Simulation summary

PtFe (Pm-3m, #221), using the CoFe cell parameters | EAM (force field) | G_VRH 113.5 GPa | Young's modulus E in the Hill approximation 309.9 GPa | c11 464.6 GPa | c12 345.3 GPa | c44 174.2 GPa | ν (Hill average) 0.366; vs expt.: unstrained PtFe (P4/mmm): shear modulus = 90.5 GPa (293 K, electromagnetic acoustic resonance), Young's modulus = 237.2 GPa (293 K, electromagnetic acoustic resonance), Poisson's ratio = 0.31 (293 K, electromagnetic acoustic resonance)
CSiO4 (Cmmm) | SevenNet-l3i5 (machine-learned potential) | G_VRH 181.0 GPa | Young's modulus E in the Hill approximation 496.5 GPa | ν (Hill average) 0.371 | polycrystalline longitudinal sound velocity 15.29 km/s | shear sound speed (polycrystalline) 6.915 km/s | θD from elastic constants 1180 K
CdBe4S3Se2 (R3m) | PET-MAD-S 1.6 (machine-learned potential) | G_VRH 42.88 GPa | Young's modulus E in the Hill approximation 108.3 GPa | c11 131.5 GPa | c12 42.98 GPa | c13 41.07 GPa | c33 178.6 GPa
beta-GaS (P63/mmc, #194) | PBE+D3(BJ) | G_VRH 21.39 GPa | Young's modulus E in the Hill approximation 53.35 GPa | c11 109.9 GPa | c12 29.66 GPa | c13 10.73 GPa; vs expt.: C11 = 157 GPa (β, single crystal, Brillouin scattering), C12 = 33.4 GPa (Brillouin scattering by Polian et al.), C13 = 15 GPa (295 K, ultrasound)
ZrCo2 (Fd-3m, #227) | EAM (force field) | G_VRH 64.02 GPa | Young's modulus E in the Hill approximation 169.8 GPa | c11 228.1 GPa | c12 129.6 GPa | c44 76.33 GPa | ν (Hill average) 0.326; vs expt.: C11 = 233 GPa
α-MnS | MACE-MPA-0 (machine-learned potential) (remark: not the ground state) | G_VRH 33.02 GPa | Young's modulus E in the Hill approximation 82.19 GPa | c11 106.3 GPa | c12 27.28 GPa | c44 29.28 GPa | ν (Hill average) 0.245; vs expt.: C11 = 143 GPa (NaCl structure), C12 = 74 GPa (NaCl structure), C44 = 52 GPa (NaCl structure)
Sr2RuPbO6 (P4/mmm) | MACE-MPA-0 (machine-learned potential) | G_VRH 59.89 GPa | Young's modulus E in the Hill approximation 154.2 GPa | c11 227.9 GPa | c12 70.39 GPa | c13 69.67 GPa | c33 210.2 GPa
Au2O (Pn-3m, #224) | PET-MAD-S 1.6 (machine-learned potential) | G_VRH 0.47 GPa | Young's modulus E in the Hill approximation 1.41 GPa | c11 107.0 GPa | c12 106.5 GPa | c44 0.75 GPa | ν (Hill average) 0.498
Zr3TiSe8 (Amm2) | SevenNet-0 (machine-learned potential) | G_VRH 8.74 GPa | Young's modulus E in the Hill approximation 22.45 GPa | ν (Hill average) 0.284 | polycrystalline longitudinal sound velocity 2.588 km/s | shear sound speed (polycrystalline) 1.421 km/s | θD from elastic constants 151.0 K
In3AlN4 (Pmm2, #25) | PBEsol | G_VRH 64.61 GPa | Young's modulus E in the Hill approximation 169.3 GPa | ν (Hill average) 0.310 | empirically estimated Vickers hardness 9.756 GPa | polycrystalline longitudinal sound velocity 6.100 km/s
CuPt-ordered Ga2PAs, using the Al2PAs cell parameters | PBEsol | G_VRH 47.35 GPa | Young's modulus E in the Hill approximation 116.6 GPa | c11 143.3 GPa | c12 41.20 GPa | c13 32.41 GPa
Sr2MnVO6 (P4/mmm) | PET-OMat-S (machine-learned potential) | G_VRH 61.71 GPa | Young's modulus E in the Hill approximation 155.7 GPa